Calculated properties

When LiSiNO (100) in Pca2_1 (13.1 Å slab) is calculated with DFT (PBE), the calculated energy band gap is 3.59 eV.
When a neutral germanium vacancy in ordered Ge0.25Si0.75 in R-3 (32-site supercell, μ_Ge at the Ge-rich limit) is calculated with DFT (PBEsol) (remark: doubtful: it includes the strain energy of another functional's geometry), the E_f is 1.90 eV.
We ran PET-OMAD-S (machine-learned potential) on In2Ga4P3As3 in Cm and found that its longitudinal sound velocity v_l (polycrystalline) is 4.766 km s⁻¹, its transverse elastic wave velocity in the polycrystal is 2.662 km s⁻¹ and its elastic Debye temperature θ_D is 309.9 K.
We ran r²SCAN+D4 on a neutral zinc vacancy (site 1 of 2) in ordered Mg0.25Zn0.75F2 in Immm (36-atom simulation cell) and found that its total magnetization of the cell is 2 μ_B and its largest on-site spin moment is 0.229 μ_B.
When InGaSeTe in P-6m2 is calculated with HSE06+D3(BJ), the calculated largest energy gap near the Fermi level is 0.962 eV and the calculated energy separation between the highest filled and lowest empty states is 0.962 eV.
When GeSb2Te4 (10-11) in R-3m (7.3 Å slab) is calculated with DFT (PBEsol), the avg. NN distance r_NN is 2.817 angstrom, the z_max − z_min of the slab's atomic positions is 8.036 angstrom and the minimum nearest-neighbour distance is 2.709 angstrom.
We ran r²SCAN+D3(BJ) on ScInN2 in R-3m and found that its formation enthalpy is -1.11 eV per atom.
We ran PET-OMAD-S (machine-learned potential) on Na2SrGeS4 in I-42m and found that its volume per atom is 23.6 Å³ per atom. When Na2SrGeS4 (R3c) is measured, the volume is 23.15 Å³/atom (296 K, diffraction).
When a sheet of Bi4S3Te3 is calculated with DFT (PBEsol), the ionization potential (IP) is 5.58 eV.
We ran HSE06 hybrid DFT on a (110)-oriented surface of NbP (niobium phosphide) in I4_1md (3.5 Å slab) and found that its calculated energy band gap is 0.00 eV. In experiments on bulk NbP (I41md), the band gap is 0 eV (a metal, no gap).
We ran PBE+D3(BJ) on Si substituting for Ga (site 3 of 8) in Ga4Te2SeS in P3m1 (12.5% Si) and found that its lattice parameter a is 3.871 angstrom, its cell length c is 32.24 angstrom, its mean dopant-site bond length (CN = 4) is 2.589 angstrom and its volumetric strain based on volume per atom is -0.945 %.
When Ag3Al4 intermetallic in I4/mmm is calculated with r2SCAN meta-GGA, the lattice parameter a is 2.857 angstrom and the cell length c is 28.20 angstrom.
We ran DFT (PBE) on Mn3Co3AsSbP in P-6 and found that its density of states within about 0.4 eV of the Fermi energy is 0.688 states/eV per atom, its spin polarisation near the Fermi level is -38.28 %, its largest on-site spin moment is 2.916 μ_B and its mixing energy relative to Mn3Co3AsP2 and Mn3Co3AsSb2 in the P-62m structure is -12.57 meV atom⁻¹.
When Pb2Ge2SSeTe2 in Pmm2 is calculated with DFT (PBE), the volume per atom is 29.2 Å³ per atom.
We ran r2SCAN meta-GGA on Ti2Co3Ga in P63/mmc and found that its density of states within about 0.4 eV of the Fermi energy is 1.151 states/eV per atom.
We ran DFT (PBEsol) on a neutral oxygen vacancy (site 2 of 2) in CoBi2SnO6 (cobalt bismuth tin oxide) in R3 (30-atom simulation cell) and found that its calculated largest energy gap near the Fermi level is 0.264 eV and its calculated energy separation between the highest filled and lowest empty states is 0.000 eV.
When the (10-10) surface of HfN in P63/mmc (5.5 Å film) is calculated with DFT-LDA, the work function Φ is 4.04 eV. In the lab, HfN (Fm-3m) shows a work function of 3.7 eV.
When a two-dimensional structure of ordered Hf0.5Zr0.5S2 in P2/m (3 ML) is calculated with PBE+D3(BJ), the avg. NN distance r_NN is 2.541 angstrom, the thickness between the outermost atoms is 14.42 angstrom and the mean spacing of neighbouring layers is 5.751 angstrom.
When BiVP2Br2 in Pm is calculated with PET-OMat-S (machine-learned potential) (remark: doubtful: it includes the strain energy of another functional's geometry), the formation enthalpy is -0.22 eV per atom.
When a (100)-oriented surface of NiCu6 intermetallic in C2/m (8.4 Å slab) is calculated with MS2, the work function Φ is 4.63 eV.
When TaSnSe4 (tantalum tin selenide) in P2/m is calculated with optB88-vdW, the density of states within about 0.2 eV of the Fermi energy is 0.429 states/eV per atom.
We ran PBE+U on Li2MnFeAs2O8 in Pmc2_1 (remark: not the ground state) and found that its largest on-site spin moment is 4.696 μ_B.
We ran DFT (PBE) on ordered Ga0.8Al0.2P (100) in Imm2 (7.8 Å slab) and found that its calculated smallest direct gap is 1.358 eV.
When pyrite PdSe2 is calculated with RPBE, the calculated energy band gap is 0.00 eV. Experimentally, PdSe2 (Pbca) has a band gap of 0.4 eV (thermal gap).
When tin at the arsenic position in LiAsF6 in R-3 (on 1 of 4 sublattice sites) is calculated with WC, the total magnetization of the cell is 1 μ_B and the largest on-site spin moment is 0.126 μ_B.
When a neutral lanthanum vacancy in LaCrAsS in P4/nmm (32-atom simulation cell) is calculated with HSE06 hybrid DFT, the total magnetization of the cell is 0.969 μ_B and the largest on-site spin moment is 3.350 μ_B.
When Ga5Al2As3Sb4 in R3m is calculated with DFT (PBE), the formation enthalpy is -0.22 eV per atom.
When Ga3Se2S in Cm is calculated with PBE+D3(BJ), the volume per atom is 23.6 Å³ per atom.
We ran DFT (PBEsol) on a (110)-oriented surface of Fe2CoPd intermetallic in P4/mmm (7.6 Å slab) and found that its specific surface energy is 2.36 J m⁻².
When a (0001)-oriented surface of Cu2HfP2 (copper hafnium phosphide) in P-3m1 (6.1 Å slab) is calculated with DFT (PBEsol), the avg. NN distance r_NN is 2.288 angstrom, the z_max − z_min of the slab's atomic positions is 3.734 angstrom and the minimum nearest-neighbour distance is 2.190 angstrom.
When Al2Ga6Te3Se3S2 in Pm is calculated with r²SCAN+D3(BJ), the harmonic average of the effective mass of holes over crystal directions is 0.379 m0 and the mixing energy relative to Ga8Te3Se3S2 and Al8Te3Se3S2 in the Pm structure is 0.593 meV atom⁻¹.
When NaLiBa6N2 (sodium lithium barium nitride) in P-6m2 is calculated with DFT (PBEsol), the density of states within about 0.4 eV of the Fermi energy is 0.795 states/eV per atom.